Computed values

## (110) ordered Ge0.5Si0.5O2 surface in #20, t_film = 10.2 Å
DFT-PBE results
mean distance to the nearest neighbour: 1.678 Å
distance between the film's outermost nuclei: 6.933 Å
shortest distance between two atoms: 1.641 Å

## TiTaAl6 in #123
optB88-vdW results
density of states within about 0.4 eV of the Fermi level: 0.315 states/eV per atom

## bismuth tetratitanate (Bi2Ti4O11) in #12, P(O) (site 2 of 6), P doping level: 9.09%
LAK results
remark: doubtful
net spin moment of the cell: 1 μB
largest spin moment on one atom: 0.309 μB

## ordered GeS0.25Se0.75 in #26, free-standing 2D crystal, layer count 2
rev-vdW-DF2 results
calculated smallest direct gap: 1.180 eV

## B2 TiCo in Pm-3m, (110) surface, 6.3 Å film
vdW-DF results
calculated band gap: 0.00 eV
observed: bulk TiCo (Pm-3m): band gap 0 eV (a metal, no gap)

## Ti2Pt2SiGe in P-4m2, neutral Pt vacancy (next to 4 Ge and 4 Ti), 24-atom cell, from the pure elements
DFT (LDA) results
formation energy: 3.15 eV

## Sr5Al9 in #166
DFT-PBE results
volume: 25.4 Å³ per atom
observed: volume 25.47 Å³/atom (diffraction)

## epsilon-Fe2N-type ditungsten carbide, N(C) (site 1 of 2), site fraction 1/9
DFT-PBEsol results
density of states within about 0.4 eV of the Fermi level: 0.583 states/eV per atom